First-principles data

vdW-DF-cx run on CoRuSi2 (space group P21) finished: DOS near E_F (about ±0.2 eV) = 0.606 states/eV per atom, near-E_F spin polarization = -11.87 %, largest single-site spin moment (m_max) = 0.551 Bohr magnetons
PBE+D3 run on ordered GaTe0.375Se0.375S0.25 (space group Pm) finished: directional harmonic mean hole mass ⟨1/m_h*⟩⁻¹ = 0.295 m0
DFT-PBE run on L11 CuPt (space group R-3m), +2% isotropic strain within the (0001) plane finished: unit-cell parameter a = 2.791 angstrom, c-axis length = 12.78 angstrom, ρ = 14.95 g/cm³, nearest-neighbor distance averaged over all atoms = 2.671 angstrom, shortest Pt nearest-neighbour distance = 2.671 angstrom, maximum first-shell Pt–neighbour separation r_max = 2.791 angstrom [experiment: unstrained CuPt (hongshiite, R-3m): density = 15.63 g/cm³; unstrained CuPt (L1_1 (rhombohedral, ordered), R-3m): a = 2.7, c = 12.9 Å]
DFT-PBEsol run on As3Mg2Pb3 (space group P4mm) finished: cell volume per atom = 23.6 A^3/atom
DFT-PBEsol run on GaInO3 (space group R3c), +3% [0001] uniaxial strain finished: cell volume per atom = 11.2 A^3/atom [experiment: unstrained GaInO3 (P63/mmc): volume = 11.42 Å³/atom (diffraction)]
rSCAN run on S2Ti, two-dimensional crystal, same cell size and shape as TiSe2 finished: ionization potential (IP) = 6.52 eV
hybrid DFT (HSE06) run on B1 BaS finished: theoretical energy gap = 3.17 eV [experiment: band gap = 3.78 eV]
HSE03 run on elpasolite Cl6Cs2LaLi, at p = 1.5 GPa finished: theoretical energy gap = 6.08 eV